OsC6N4H8Cl4 in P-1 | r²SCAN+rVV10 | bulk modulus: 16 GPa
gold titanium fluoride (AuTiF$_6$) in P$\bar{1}$ | r²SCAN+U+rVV10 | bulk modulus: 31 GPa
NiC2N4H2 in Pnnm | DFT-r2SCAN | bulk modulus: 36 GPa
Sc$_5$Zr$_2$ intermetallic in C2/c | DFT-r2SCAN | bulk modulus: 66 GPa
Hf$_3$Ir$_2$Sn$_3$ intermetallic in P$\bar{6}$2m | DFT-r2SCAN | bulk modulus: 148 GPa
Mg$_3$Pt$_5$ intermetallic in Cmmm | DFT-r2SCAN | bulk modulus: 169 GPa
calcium iron nitride (Ca$_6$FeN$_5$) in P6$_3$/mcm | DFT-r2SCAN | bulk modulus: 83 GPa
Y$_4$SnGeTe$_2$ in I$\bar{4}$m2 | r²SCAN+rVV10 | bulk modulus: 63 GPa
cadmium(II) telluride in Pnma | r²SCAN+rVV10 | bulk modulus: 18 GPa [experiment: CdTe (F-43m): bulk modulus 43.7 GPa]
C$_7$H$_8$O$_2$S in P$\bar{1}$ | r²SCAN+rVV10 | bulk modulus: 14 GPa
ZnCl2 in Pna21 | r²SCAN+rVV10 | bulk modulus: 16 GPa [experiment: ZnCl2 (distorted CdI2 type): bulk modulus 45 GPa (high-pressure phase)]
Nb2MnSi2 in C2/m | DFT-r2SCAN | bulk modulus: 182 GPa
copper hydrogen selenite in P2$_1$/c | DFT-r2SCAN | bulk modulus: 34 GPa
Ta3Au2 in I4/mmm | DFT-r2SCAN | bulk modulus: 211 GPa
Y$_3$Pd$_2$Zn intermetallic in P4/mmm | DFT-r2SCAN | bulk modulus: 84 GPa
AgCuSb$_2$Se$_4$ in C2 | r²SCAN+rVV10 | bulk modulus: 37 GPa
potassium gallium chromium oxide (KGaCr$_2$O$_8$) in C2/m | DFT-r2SCAN | bulk modulus: 34 GPa
strontium magnesium gold germanide (Sr$_2$MgAu$_4$Ge$_3$) in P$\bar{4}$m2 | DFT-r2SCAN | bulk modulus: 75 GPa
Ca4PdAgAu2 in R-3m | DFT-r2SCAN | bulk modulus: 52 GPa
iron rhodium selenide (FeRh$_2$Se$_4$) in Cm | DFT-r2SCAN | bulk modulus: 92 GPa
CoNi$_2$Rh intermetallic in Ama2 | DFT-r2SCAN | bulk modulus: 228 GPa
Mg2AlSbO6 in R3 | DFT-r2SCAN | bulk modulus: 194 GPa
nickel cobalt sulfide (NiCo$_4$S$_8$) in F$\bar{4}$3m | DFT-r2SCAN | bulk modulus: 75 GPa
C$_{12}$H$_{16}$F$_4$O$_4$ in P$\bar{1}$ | r²SCAN+rVV10 | bulk modulus: 14 GPa
C$_{13}$H$_{11}$CuN$_3$O$_5$S in P1 | r²SCAN+rVV10 | bulk modulus: 13 GPa
Ca$_2$Ga$_2$GeO$_7$ in P2$_1$ | DFT-r2SCAN | bulk modulus: 94 GPa
Sc$_5$Ge$_2$Te$_2$ in Cmce | DFT-r2SCAN | bulk modulus: 71 GPa
rhodium tin sulfide (RhSnS$_3$) in P2$_1$/m | r²SCAN+rVV10 | bulk modulus: 49 GPa
MnPd$_4$In intermetallic in C2/m | DFT-r2SCAN | bulk modulus: 150 GPa
BaAg4Si2 in Cmmm | DFT-r2SCAN | bulk modulus: 75 GPa
Nb$_2$CrMn$_3$ intermetallic in R$\bar{3}$m | DFT-r2SCAN | bulk modulus: 132 GPa
C$_{14}$H$_{12}$N$_4$O$_3$ in P$\bar{1}$ | r²SCAN+rVV10 | bulk modulus: 15 GPa